Crystal, Symmetry, Case, experiment, Functional, Volume [Å³/atom]
CuAsO2, P21/m, at p = 4 GPa, -, PET-OMAD-S (machine-learned potential), 11.7
ordered In0.25Al0.75Sb, Pm, at p = 0.5 GPa, -, DFT-PBEsol, 30.2
AlGaO3, I4/mcm, -, -, DFT-PBE, 9.8
Ni4PtFe, P3m1, ε_biax = +1% in the (0001) plane, -, DFT-PBEsol, 11.7
spinel Co2CuO4, -, -, -, DFT-PBE, 9.6
Ru3Mo, Imm2, -0.75% [001] uniaxial strain, -, DFT-PBEsol, 13.7
NiCo4Si10, I4/m, -, -, GFN1-xTB (tight binding), 13.8
Si6Ge5Sn, P3m1, -, -, DFT-PBEsol, 22.2
TaNbCN, P-6, -, -, MACE-MPA-0 (machine-learned potential), 11.8
IrRuNb2O8, Cmmm, +1.5% [010] uniaxial strain, -, SevenNet-0 (machine-learned potential), 11.7
Sn2InAgLi4, R-3m, -, -, PBE+D3(BJ), 17.4
GeC, P63/mmc, -, -, PBE+D3(BJ), 15.8
Ge2SiC, P3m1, at p = 4 GPa, -, PET-OMat-S (machine-learned potential), 17.4
SnGeO4, Cmmm, -, -, WC, 11.1
ordered Si0.5Ge0.5, Cm, ε_biax = +1% in the (001) plane, -, GFN1-xTB (tight binding), 23.4
AuSi2Sb2, C2/c, -, -, DFT-PBE, 24.4
TaN, P63mc, -, TaN (P6/mmm): volume = 11.28 Å³/atom (diffraction), DFT-r2SCAN, 12.9
In4Se3S, P-6m2, -, -, PBE+D3(BJ), 28.5
TaHf5N6, Amm2, ε_biax = -0.8% in the (001) plane, -, SevenNet-0 (machine-learned potential), 11.4
SrCaTiSnO6, I-4, -, -, rigid-ion Morse (force field), 12.3
Cd2AsCl, R-3m, -, -, AM05, 23.3
ZrSiO4, P63mc, ε_biax = +2% in the (0001) plane, unstrained ZrSiO4 (I41/amd): volume = 10.90 Å³/atom (diffraction), rigid-ion Morse (force field), 24.7
Ti4MoN5, C2/m, -, -, DFT-PBEsol, 9.4
cubic Na2S, -, ε_biax = +0.5% in the (001) plane, unstrained Na2S (Fm-3m): volume = 23.39 Å³/atom (diffraction), PBE+D3(BJ), 22.4